- Au-Cu compound AuCu3 (Pmm2): PET-OMAD-S (machine-learned potential) average volume per atom 12.9 A^3/atom [measured: AuCu3 (Pm-3m): volume = 13.08 Å³/atom (diffraction)]
- cobalt titanium chloride (CoTiCl6) (R-3): DFT-LDA maximum local spin moment 2.420 μB
- C15 YNi2: DFT (r2SCAN) average volume per atom 15.0 A^3/atom [measured: volume = 15.04 Å³/atom (diffraction)]
- Rh-Ni-Al compound RhNi3Al4 (P4/mmm): N12-SX average volume per atom 12.1 A^3/atom
- C16H4F6P2Te2 (P-1): HSE06+D3 CBM effective mass 4.63 mₑ
- gallium aluminum phosphide (GaAl3P4) (Pmm2), biaxially strained by +1.5% in the (100) plane: GAM average volume per atom 21.0 A^3/atom
- manganese iron arsenide (Mn2FeAs) (F-43m): PET-OMat-S (machine-learned potential) (remark: without LO-TO splitting) highest Γ-point phonon frequency 260 cm-1
- ReMoVSe5Te (Cm), +3.6% shear strain between [010] and [100]: r²SCAN+D3(BJ) calculated band gap 0.65 eV
- indium gallium aluminum phosphide (In3GaAl2P6) (C222): SevenNet-l3i5 (machine-learned potential) lowest optical phonon frequency at Γ (imaginary shown as negative) 77.13 cm-1
- molybdenum indium oxide (MoInO4) (Cmmm): BEEF-vdW total magnetic moment per atom 0.17 Bohr magnetons per atom
- platinum titanium germanide (Pt5TiGe3) (Amm2), lattice fixed to that of Pt5NiGe3: PBEsol+DMFT maximum dynamically screened moment of a d shell in the paramagnetic state 0.147 μB, largest instantaneous d-shell magnetic moment 1.582 μB, quasiparticle mass enhancement 1.050
- MgZrAg (P4/nmm): EAM (force field) (remark: doubtful: it relaxed to a cell whose proportions differ from the given one's by over 8%; without LO-TO splitting) highest Γ-point phonon frequency 255 cm-1
- Pt-Ni-Cu compound Pt3Ni4Cu (I4/mmm), external pressure of 15 GPa: PBEsol+DMFT maximum dynamically screened moment of a d shell in the paramagnetic state 0.267 μB, largest instantaneous d-shell magnetic moment 1.040 μB, quasiparticle mass enhancement 1.617
- chromium indium telluride (CrInTe4) (P2/m), under uniaxial strain of -4.5% in the [010] direction, other dimensions fixed: DFT (PBEsol) electronic density of states near the Fermi level (within about 0.4 eV) 0.517 states/eV per atom, maximum local spin moment 2.460 μB, uniaxial tensile stress (negative in compression) -2.865 GPa
- Co-Mn-Ga compound Co2MnGa (P4/mmm), P4/mmm chemical order, 67% hetero-pairs: DFT (PBEsol) electronic density of states near the Fermi level (within about 0.4 eV) 0.670 states/eV per atom, spin polarization P close to the Fermi level 55.66 %, maximum local spin moment 2.932 μB, total energy with respect to the Fm-3m-ordered phase 41.48 meV/atom [measured: Co2MnGa (L21, Fm-3m): ordered moment = 3 μB (for Mn)]
- molybdenum niobium tin sulfide (Mo2NbSnS8) (Amm2), -2.4% uniaxial strain parallel to [001]: DFT (r2SCAN) electronic density of states near the Fermi level (within about 0.4 eV) 0.361 states/eV per atom